{"compound": "rhombohedral KTlCl2", "space_group": "R-3m", "system": "neutral K vacancy, 28-atom simulation cell", "method": "HSE06", "calculated largest gap near E_F [eV]": 4.317, "calculated energy gap between occupied and unoccupied states [eV]": 0.051, "total spin magnetic moment of the cell [μB]": 1, "maximum local spin moment [μB]": 0.075}
{"compound": "YPdAs", "space_group": "P63mc", "method": "SevenNet-0 (machine-learned potential)", "C44 [GPa]": 29.75, "Poisson's ratio (Voigt–Reuss–Hill average)": 0.369, "aggregate compressional wave velocity V_P [km/s]": 4.054, "shear sound speed (polycrystalline) [km/s]": 1.847, "Debye temperature derived from elastic moduli [K]": 227.6}
{"compound": "2H-CdI2", "space_group": "P-3m1", "system": "sheet, 2 layers", "method": "rev-vdW-DF2", "ionization potential (IP) [eV]": 6.42}
{"compound": "Ga8Al2AsPSb8", "space_group": "Cm", "method": "PET-OMat-S (machine-learned potential)", "bulk modulus B_0 [GPa]": 48}
{"compound": "FeB-type ZrGe", "system": "Ta dopant on a Zr site, sublattice concentration 1/16", "method": "PBEsol", "substitution energy [eV]": 1.59}
{"compound": "trigonal RhNi3Se8", "space_group": "P-3m1", "system": "2D form, 2L", "method": "rVV10", "density of electronic states g(E) within roughly 0.2 eV on either side of the Fermi level [states/eV per atom]": 0.379}
{"compound": "Sc2CoSnO6", "space_group": "R3", "method": "r2SCAN", "unit-cell parameter a [Å]": 5.299, "c-axis lattice parameter [Å]": 14.23}
{"compound": "monoclinic Na10LiCuAs4", "space_group": "P2/m", "method": "PBEsol", "Cu–neighbour distance averaged over the 2 closest atoms [Å]": 2.299, "Li–neighbour distance averaged over the 2 closest atoms [Å]": 2.383}
{"compound": "tetragonal Cu2HgI4", "space_group": "P-42m", "system": "In dopant on a Hg site, sublattice concentration 1/4", "method": "LDA", "calculated largest gap near E_F [eV]": 0.722, "calculated energy gap between occupied and unoccupied states [eV]": 0.000, "measured": "Cu2HgI4 (I-42m): band gap 1.96 eV (film, optical measurement)"}
{"compound": "monoclinic Ti3Sn2N5", "space_group": "C2/m", "system": "(100) facet, d_slab = 5.0 Å", "method": "HSE06", "calculated E_g [eV]": 0.00}
{"compound": "tetragonal CaIrCoSi2", "space_group": "I-4m2", "method": "r2SCAN", "bulk modulus B_0 [GPa]": 135}
{"compound": "monoclinic Ni4ZnAl", "space_group": "C2/m", "system": "(100) facet, d_slab = 7.6 Å", "method": "r2SCAN", "vacuum work function [eV]": 4.64}
{"compound": "CaZnAs", "space_group": "C2/m", "system": "(010) surface, 10.5 Å film", "method": "HSE06", "calculated E_g [eV]": 0.87}
{"compound": "ZnIn2S2Se2", "space_group": "P1", "system": "Cd substituting for Zn, 1 in 5", "method": "LDA", "remark": "doubtful: it includes the strain energy of another functional's geometry", "substitution energy [eV]": 0.35}
{"compound": "monoclinic Ca2MnRe3O16", "space_group": "Cm", "method": "r2SCAN+rVV10", "remark": "doubtful", "m_h* (harmonic average over directions) [m0]": 4.192}
{"compound": "rhombohedral Ca4Pd2Au", "space_group": "R-3m", "method": "PBEsol", "remark": "without LO-TO splitting", "highest optical phonon frequency at Γ [cm⁻¹]": 213}